| Crystal | Space group | Case | Functional | Remark | Result | experiment |
|---|---|---|---|---|---|---|
| Al₂Sr₆O | Fm3̄m | - | r2SCAN+rVV10 | - | density of states within about 0.2 eV of the Fermi level 1.155 states/eV per atom | - |
| CdSe | Cmcm | - | r2SCAN+rVV10 | - | volume 24.8 Å³ per atom | CdSe (P63mc): volume 28.05 Å³/atom (diffraction) |
| Ta₂AgNaN₄ | C2 | C2-ordered | GW (G0W0@r2SCAN) | - | theoretical band gap 2.62 eV | - |
| Cu₂La₂CSi₂ | C2/m | - | PET-OMat-S (machine-learned potential) | - | volume 18.1 Å³ per atom | - |
| cubic antiperovskite Ca₃GeO | - | (001)-plane biaxial strain: +3%, cell clamped out of plane | DFT (r2SCAN) | - | onset of strong absorption (10 per μm) 1.099 eV; reflectance at 589 nm 36.07 %; refractive index at 589 nm 3.350; extinction coefficient at 589 nm 1.428; refractive index at 193 nm 1.144; extinction coefficient at 193 nm 1.576 | - |
| Sc₂LiNaS₄ | P3m1 | under 16 GPa | evGW0@r2SCAN | - | theoretical band gap 2.71 eV | - |
| CuAlSe2 | P42/m | - | DFT (PBEsol) | - | theoretical smallest direct gap 2.700 eV | CuAlSe2 (chalcopyrite, I-42d): band gap 2.67 eV |
| Cs2RbSbF6 | Fm-3m | - | DFT (PBEsol) | - | onset of strong absorption (10 per μm) 4.005 eV; reflectance at 589 nm 6.900 %; refractive index at 589 nm 1.712; extinction coefficient at 589 nm 0.000; refractive index at 193 nm 1.748; extinction coefficient at 193 nm 0.019 | - |
| Bi₂GdO₄Cl | P4/mmm | - | hybrid DFT (HSE06) | - | volume 17.0 Å³ per atom | volume 16.75 Å³/atom (diffraction) |
| SnPbLi₂S₂Se₂ | P2 | (001) biaxial strain, ε = -1.5% | PET-OMat-S (machine-learned potential) | doubtful: it relaxed to a cell whose proportions differ from the given one's by over 8% | volume 25.0 Å³ per atom | - |
| Mn2CuGa | F-43m | - | DFT (r2SCAN) | - | theoretical band gap 0.00 eV | - |
| Al₄MoNb₃ | Pmm2 | - | vdW-DF2 | doubtful: it includes the strain energy of another functional's geometry | energy relative to the I4mm order -3.154 meV/atom | - |
| ZnMg₃CsPAs₂ | Pmm2 | (010)-plane biaxial strain: -1.5%, cell clamped out of plane | DFT (PBEsol) | - | onset of strong absorption (10 per μm) 2.318 eV; reflectance at 589 nm 33.33 %; refractive index at 589 nm 3.700; extinction coefficient at 589 nm 0.327; refractive index at 193 nm 0.982; extinction coefficient at 193 nm 1.987 | - |
| ZrPbO₃ | R3̄ | uniaxial [0001] strain of +1% | GLLB-SC | - | theoretical band gap 5.09 eV | - |
| AuSe₂Br₆ | P1̄ | under 4 GPa | DFT (LDA) | - | density of states within about 0.2 eV of the Fermi level 0.315 states/eV per atom | - |
| HfPt2Se4Te2 | Cm | -2% biaxial strain in the (001) plane | SCAN+rVV10 | - | density of states within about 0.2 eV of the Fermi level 0.160 states/eV per atom | - |
| ZnAuRh₂Ba₄ | P6̄m2 | - | hybrid DFT (HSE06) | doubtful: it includes the strain energy of another functional's geometry | formation energy -0.40 eV per atom | - |
| Ga₃Sc₅N₈ | P2/m | - | hybrid DFT (HSE06) | - | formation energy -1.32 eV per atom | - |
| Zn₃BeTeS₃ | Ima2 | - | DFT (r2SCAN) | - | theoretical band gap 1.40 eV | - |
| dry ice (CO₂) | - | - | vdW-DF-cx | - | volume 14.0 Å³ per atom | volume 14.82 Å³/atom (150 K, diffraction) |
| MnN | I4/mmm | (001) biaxial strain, ε = +2% | DFT (r2SCAN) | - | volume 9.5 Å³ per atom | - |
| ZnCl₂ | - | two-dimensional crystal | DFT (LDA) | without LO-TO splitting | highest zone-center phonon 291 cm⁻¹ | - |
| Ga₂MoNaF₆ | Fm3̄m | - | PBEsol+SOC | - | largest spin moment on one atom 2.478 μB; largest orbital moment on one atom, in size 0.075 μB | - |
| Mg₃GeO | Pm3̄m | - | MACE-MPA-0 (machine-learned potential) | without LO-TO splitting | highest zone-center phonon 399 cm⁻¹ | - |
| ScInB₂N₄ | P3m1 | - | DFT (r2SCAN) | - | electron effective mass 0.42 electron masses | - |
| AlNd₂NO₃ | I4mm | - | hybrid DFT (HSE06) | - | theoretical band gap 2.11 eV | - |
| AlGa₃In₄Sb₈ | P4̄m2 | - | DFT (LDA) | doubtful: it includes the strain energy of another functional's geometry | formation energy -0.09 eV per atom | - |
| CoIrAgAl3 | I4/mmm | - | PBEsol+SOC | - | density of states within about 0.4 eV of the Fermi level 0.377 states/eV per atom | - |
| NbCsRb₂O₄ | I4̄2m | shear strain of +3% between the [001] and [100] directions | PET-OMat-S+D3(BJ) (machine-learned potential) | - | energy relative to the unstrained cell 0.907 meV/atom; shear stress 0.387 GPa | - |
| Co3Ni5 | I-4m2 | on the lattice of Rh3Ni5 | DFT (LDA) | - | density of states within about 0.2 eV of the Fermi level 1.422 states/eV per atom; spin polarisation near the Fermi level -78.36 %; largest spin moment on one atom 1.726 μB | - |
| Pd₅Co₃ | P4/mmm | - | DFT (r2SCAN) | - | volume 13.7 Å³ per atom | - |
| Zn₁₁Mn₃ | Immm | - | MACE-MPA-0 (machine-learned potential) | - | shear modulus (Hill average) 37.01 GPa; Young's modulus (Hill average) 95.58 GPa; Poisson's ratio (Hill average) 0.291; longitudinal speed of sound in a polycrystal 4.231 km/s; transverse speed of sound in a polycrystal 2.296 km/s; elastic Debye temperature 309.7 K | - |